Simulation summary

Calculations on a (10-11)-oriented BiNaCl6 surface (No. 148) with vdW-DF3-opt2 (remark: may be polar) yield a surface energy of 0.18 J/m2.

Calculations on Na on Cu's site in LaCuOS (P4/nmm) with the study of a defect (r2SCAN, against HSE06's band edges) yield a formation energy of the defect with the Fermi level at mid-gap, under growth conditions that favour it of 0.76 eV.

With DFT-r2SCAN, we obtain for the (101) surface of D022 HfGa3 (I4/mmm) a work function of 4.47 eV.

Calculations on pyrite-type platinum diphosphide with HSE06+D3 yield a net spin moment of 0.00 μB per atom.

Calculations on Ca in 10 nm of Ga18In18N36 with VASP (HSE06 on PBE+U geometries) yield an Et − Ev of 0.5262 eV, an electron capture barrier of 0.221 eV, a log10 SRH carrier lifetime of -6.94 s and a decimal logarithm of the internal quantum efficiency at 10 amperes per square centimetre of 1.68 %.

Calculations on the (001) surface of LaOBr (P4/nmm) with r2SCAN+rVV10 yield an IP of 7.40 eV.

With PBE0, we obtain for AlSc3O6 (No. 148) a calculated Eg of 7.08 eV.

With an estimate of Ce³⁺'s light (PBEsol ΔSCF and a learned potential's force constants), we obtain for strontium thioaluminate (No. 66) an estimated Ce³⁺ Stokes shift of 0.17 eV and a predicted full width at half maximum of each of the two Ce³⁺ emission sub-bands at room temperature of 161 meV.

Calculations on a (10-12)-oriented PbCuSc surface (No. 186) with RPBE yield an Ead of C using RPBE of 2.04 eV, an Ead of O using RPBE of -2.27 eV and a DFT-RPBE ΔΔE_ads(C − O) of 4.31 eV.

With DFT-PBEsol, we obtain for ZrRu6P4 (P-6m2) an E_f of -0.79 eV per atom.

With DFT-r2SCAN, we obtain for NiCeGe (No. 109) an atomic volume of 19.9 Å3/atom. Experiment gives NiCeGe (Pnma) a volume of 18.83 Å³/atom (diffraction).

Calculations on OV⁰ in 3C-SiC with cap Ge and side C at (−2, −2, 0)% strain with VASP (PBE) yield a D of 1748 MHz, a ZFS parameter E of 532 MHz, a C-13 Fermi contact constant AFC at C1 of 46.6 MHz and a ¹³C hyperfine dipole–dipole term b at the C1 position of 29.3 MHz.